WMoGeSi₃ in Pm, #6; GGA-PBEsol; cell length a 6.454 Å; lattice parameter b 3.224 Å; c lattice constant 7.912 Å; ρ 8.809 g/cm^3; average nearest-neighbor distance 2.593 Å; β angle of the conventional unit cell 90.01 degrees
berlinite-type gallium phosphate, (0001) in-plane biaxial strain of +2%; GGA-PBE; cell length a 5.110 Å; c lattice constant 11.14 Å; ρ 3.257 g/cm^3; average nearest-neighbor distance 1.596 Å; smallest first-neighbour distance of gallium 1.842 Å; largest Ga–ligand distance in the first coordination shell 1.847 Å; vs observed: unstrained GaPO4 (P3121): a = 4.9, c = 11.05 Å (single crystal); unstrained GaPO4 (α-quartz homeotype, P3121): density = 3.57 g/cm³ (single crystal, 298 K)
H₂PbFe₂As₂O₁₀ in C2/m, #12, (100) in-plane biaxial strain of -3%; GGA-PBE; cell length a 9.491 Å; lattice parameter b 6.068 Å; c lattice constant 7.496 Å; ρ 5.308 g/cm^3; average nearest-neighbor distance 1.612 Å; smallest first-neighbour distance of arsenic 1.688 Å; vs observed: H2PbFe2As2O10 (C2/m): a = 9.066, b = 6.286, c = 7.564 Å (X-ray structure refinement, on the paper's own axes); unstrained H2PbFe2As2O10 (carminite, Cccm): density = 5.22 g/cm³
Mn₃Co₂IrGe₆ in Cmmm, #65; GGA-PBEsol; cell length a 5.019 Å; lattice parameter b 8.836 Å; c lattice constant 7.872 Å; ρ 8.664 g/cm^3; average nearest-neighbor distance 2.449 Å
InBi in P4/nmm, -2.4% uniaxial strain along [001]; GGA-PBE; cell length a 4.995 Å; c lattice constant 4.965 Å; ρ 8.682 g/cm^3; average nearest-neighbor distance 3.164 Å; smallest first-neighbour distance of bismuth 3.164 Å; largest Bi–ligand distance in the first coordination shell 3.164 Å; vs observed: unstrained InBi (B10, P4/nmm): a = 5.015, c = 4.771 Å
zirconium disulfide in P4₂/nmc, #137; r²SCAN; cell length a 4.409 Å; c lattice constant 6.417 Å; ρ 4.136 g/cm^3; average nearest-neighbor distance 2.544 Å; closest interatomic contact involving zirconium 2.544 Å; vs observed: ZrS2 (phase not stated): density = 3.87 g/cm³ (hexagonal)
Zr₃Se₂S₄ in P1̄, #2; r²SCAN+D3(BJ); cell length a 6.420 Å; lattice parameter b 6.420 Å; c lattice constant 7.011 Å; ρ 4.347 g/cm^3; average nearest-neighbor distance 2.588 Å; smallest first-neighbour distance of selenium 2.687 Å
TiW₂NbS₈ in P3m1, #156, (0001) in-plane biaxial strain of +1%; PBE+D3(BJ); cell length a 3.254 Å; c lattice constant 23.79 Å; ρ 5.824 g/cm^3; average nearest-neighbor distance 2.430 Å; smallest first-neighbour distance of sulfur 2.407 Å; largest S–ligand distance in the first coordination shell 2.459 Å
GdMo₂Os₄Fe₆ in Immm, #71; PBE+U; cell length a 5.081 Å; lattice parameter b 8.727 Å; c lattice constant 8.736 Å
Al₂PAs in Pm, #6, uniaxially strained by +1.6% along [010]; GGA-PBE; cell length a 6.842 Å; lattice parameter b 4.036 Å; c lattice constant 9.704 Å; ρ 2.972 g/cm^3; average nearest-neighbor distance 2.416 Å; smallest first-neighbour distance of arsenic 2.447 Å
Tl₃Cl₂I in P6̄m2, #187; GGA-PBE; cell length a 4.595 Å; c lattice constant 12.40 Å; ρ 5.936 g/cm^3; average nearest-neighbor distance 3.321 Å
Cu₃TaSe₂S₂ in Cmm2, #35; r²SCAN; cell length a 7.773 Å; lattice parameter b 8.023 Å; c lattice constant 5.578 Å; ρ 5.668 g/cm^3; average nearest-neighbor distance 2.351 Å
In₂GaAl₃N₆ in Cm, #8; GGA-PBEsol; cell length a 12.05 Å; lattice parameter b 3.244 Å; c lattice constant 7.699 Å; ρ 5.302 g/cm^3; average nearest-neighbor distance 1.936 Å; β angle of the conventional unit cell 104.9 degrees
Ga4NP2As in Amm2, at 8 GPa; GGA-PBEsol; cell length a 3.608 Å; lattice parameter b 7.331 Å; c lattice constant 10.28 Å; ρ 5.250 g/cm^3; average nearest-neighbor distance 2.126 Å; average first-shell bond length around the Ga site 2.191 Å
titanium monoboride in Pnma, #62; GGA-PBEsol; cell length a 6.061 Å; lattice parameter b 3.034 Å; c lattice constant 4.529 Å; ρ 4.680 g/cm^3; average nearest-neighbor distance 2.070 Å; smallest first-neighbour distance of titanium 2.335 Å; vs observed: a = 6.12, b = 3.06, c = 4.56 Å (diffraction, on the paper's own axes), density = 4.5 g/cm³
K2Li3GaO4 in P21/c, +0.8% biaxial strain in the (001) plane; GGA-PBE; cell length a 5.637 Å; lattice parameter b 8.980 Å; c lattice constant 11.01 Å; ρ 2.985 g/cm^3; average nearest-neighbor distance 2.078 Å; smallest first-neighbour distance of potassium 2.731 Å
Ge₂Sn in P3m1, #156; GGA-PBE; cell length a 4.267 Å; c lattice constant 21.25 Å; ρ 5.234 g/cm^3; average nearest-neighbor distance 2.598 Å; smallest first-neighbour distance of germanium 2.525 Å; largest Ge–ligand distance in the first coordination shell 2.705 Å
diplatinum silicide in P6̄2m, #189, (0001) in-plane biaxial strain of -1.2%; GGA-PBEsol; cell length a 6.413 Å; c lattice constant 3.615 Å; ρ 16.18 g/cm^3; average nearest-neighbor distance 2.407 Å; smallest first-neighbour distance of platinum 2.356 Å; largest Pt–ligand distance in the first coordination shell 2.847 Å; vs observed: unstrained Pt2Si (C22, P-62m): a = 6.525, c = 3.603 Å; unstrained Pt2Si (β, Fe2P type, P-62m): density = 16.271 g/cm³ (X-ray density)
beta-lutetium borate, (0001) in-plane biaxial strain of +1%; r²SCAN; cell length a 4.977 Å; c lattice constant 15.98 Å; ρ 6.795 g/cm^3; average nearest-neighbor distance 1.557 Å; smallest first-neighbour distance of oxygen 1.384 Å; largest O–ligand distance in the first coordination shell 1.384 Å; vs observed: unstrained LuBO3 (calcite type, R-3c): a = 4.913, c = 16.214 Å; unstrained LuBO3 (phase not stated): density = 6.9 g/cm³
Ga₃AlAs₄ in Pm, #6, (001) in-plane biaxial strain of +1%; GGA-PBEsol; cell length a 7.010 Å; lattice parameter b 4.055 Å; c lattice constant 13.15 Å; ρ 4.761 g/cm^3; average nearest-neighbor distance 2.473 Å; smallest first-neighbour distance of arsenic 2.470 Å
tau-boride Hf₃Ni₂₀B₆; GGA-PBE; cell length a 10.65 Å; vs observed: a = 10.649 Å (Cr23C6 type (tau))
HfTi3O8 in Immm, +2.25% biaxial strain in the (001) plane; GGA-PBEsol; cell length a 6.159 Å; lattice parameter b 6.698 Å; c lattice constant 6.548 Å; ρ 5.534 g/cm^3; average nearest-neighbor distance 1.981 Å; smallest first-neighbour distance of oxygen 1.966 Å
HfZrSe₄ in R3̄m, #166; GGA-PBEsol; cell length a 4.954 Å; c lattice constant 17.85 Å; ρ 7.690 g/cm^3; average nearest-neighbor distance 2.661 Å; smallest first-neighbour distance of hafnium 2.641 Å; largest Hf–ligand distance in the first coordination shell 2.875 Å
Pb₂SSe, 2D form, uniaxially strained by +2% along a shortest lattice vector; GGA-PBEsol; cell length a 4.337 Å; lattice parameter b 4.204 Å; average nearest-neighbor distance 2.720 Å; thickness excluding van der Waals radii 2.773 Å; smallest first-neighbour distance of selenium 2.773 Å; largest Se–ligand distance in the first coordination shell 3.027 Å
Co₃NiSi₈ in Cmmm, #65, external pressure of 16 GPa; GGA-PBE; cell length a 7.412 Å; lattice parameter b 10.46 Å; c lattice constant 3.694 Å; ρ 5.334 g/cm^3; average nearest-neighbor distance 2.256 Å; smallest first-neighbour distance of nickel 2.280 Å
TiNbRu4Al2 in R-3m, -0.5% biaxial strain in the (0001) plane; r²SCAN; cell length a 4.294 Å; c lattice constant 21.24 Å; ρ 8.798 g/cm^3; average nearest-neighbor distance 2.625 Å; smallest first-neighbour distance of niobium 2.635 Å; largest Nb–ligand distance in the first coordination shell 2.656 Å
YLuAl₂O₆ in P3̄m1, #164, (0001) in-plane biaxial strain of +1.6%; GGA-PBE; cell length a 3.485 Å; c lattice constant 11.29 Å; ρ 5.786 g/cm^3; average nearest-neighbor distance 1.941 Å; smallest first-neighbour distance of lutetium 2.236 Å; largest Lu–ligand distance in the first coordination shell 2.236 Å
Cu₂GaAlO₄ in P2/m, #10, external pressure of 2.5 GPa; GGA-PBE; cell length a 5.090 Å; lattice parameter b 2.929 Å; c lattice constant 5.973 Å; ρ 5.596 g/cm^3; average nearest-neighbor distance 1.892 Å; smallest first-neighbour distance of oxygen 1.867 Å
YZnIn in Imma, #74; GGA-PBE; cell length a 5.587 Å; lattice parameter b 5.963 Å; c lattice constant 8.065 Å; ρ 6.653 g/cm^3; average nearest-neighbor distance 2.991 Å; smallest first-neighbour distance of indium 2.870 Å
InGaO₃ in I4/mcm, #140, external pressure of 3 GPa; GGA-PBE; cell length a 5.484 Å; c lattice constant 7.342 Å; ρ 6.996 g/cm^3; average nearest-neighbor distance 2.001 Å; smallest first-neighbour distance of oxygen 1.836 Å; largest O–ligand distance in the first coordination shell 2.240 Å
ZrO2 in P42/nmc; GGA-PBE; cell length a 3.611 Å; c lattice constant 5.266 Å; ρ 5.960 g/cm^3; average nearest-neighbor distance 2.072 Å; smallest first-neighbour distance of oxygen 2.072 Å; largest O–ligand distance in the first coordination shell 2.072 Å; vs observed: a = 5.11 Å (tetragonal, face-centred fluorite-type cell), density = 6.1 g/cm³ (tetragonal, high-temperature form)
PtCu in P4/mmm, #123, external pressure of 12 GPa; GGA-PBEsol; cell length a 2.699 Å; c lattice constant 3.475 Å; ρ 16.96 g/cm^3; average nearest-neighbor distance 2.581 Å; smallest first-neighbour distance of platinum 2.581 Å; largest Pt–ligand distance in the first coordination shell 2.699 Å; vs observed: PtCu (hongshiite, R-3m) at ambient pressure: density = 15.63 g/cm³